Q: What does hybrid DFT (HSE06) give for silver tetrathiophosphate [Pmn2<sub>1</sub>]?
A: The theoretical smallest direct gap is 2.208 eV.
Measurements on it find an optical gap of 2.43 eV (at room temperature, by diffuse reflectance).